DFT results

MACE-MPA-0 (machine-learned potential) predicts that Au3In3Sb2 (space group Pmm2) has a formation enthalpy of -0.07 eV/atom.

WC predicts that Ga2NAs (space group P3m1) (remark: doubtful: it includes the strain energy of another functional's geometry) has a formation enthalpy of -0.11 eV/atom.

MACE-MPA-0 (machine-learned potential) gives GaAlBN3 (space group C2221) a formation enthalpy of -0.88 eV/atom.

SevenNet-0 (machine-learned potential) gives WNb2CrN4 (space group P-3m1) (remark: not the ground state) a formation enthalpy of -0.54 eV/atom.

PET-OMat-S (machine-learned potential) gives Cr2Nb2C3 (space group I4/mmm) a formation enthalpy of -0.09 eV/atom.

SevenNet-l3i5 (machine-learned potential) predicts that HfVN2 (space group P4/mmm) has a formation enthalpy of -1.37 eV/atom.

revTPSS gives Sn2GeSiO8 (space group Imm2) a formation enthalpy of -1.92 eV/atom.

rev-vdW-DF2 predicts that HgZn5STe5 (space group P3m1) (remark: doubtful: it includes the strain energy of another functional's geometry) has a formation enthalpy of -0.38 eV/atom.

r2SCAN predicts that ScGaO3 (space group R32) has a formation enthalpy of -2.91 eV/atom.

r2SCAN predicts that wurtzite BN (remark: doubtful: it includes the strain energy of another functional's geometry) has a formation enthalpy of -1.30 eV/atom. Measurements on it find a formation enthalpy of -263.2 kJ/mol (powder, 298.15 K, fluorine bomb calorimetry).

PBEsol predicts that CdZnS2 (space group P3m1) has a formation enthalpy of -0.72 eV/atom.

LDA gives InAlSeTe (space group P3m1) (remark: doubtful: it includes the strain energy of another functional's geometry) a formation enthalpy of -0.39 eV/atom.

PET-OMat-S (machine-learned potential) predicts that FeCo3PtNi3 (space group P-4m2) has a formation enthalpy of -0.04 eV/atom.

PBE predicts that Sr2TiZrO6 (space group I4/m) has a formation enthalpy of -3.20 eV/atom.

r2SCAN+D3(BJ) predicts that SnCuO2 (space group P4mm) has a formation enthalpy of -0.93 eV/atom.

r2SCAN predicts that NaBiZr2O6 (space group P4mm) has a formation enthalpy of -2.81 eV/atom.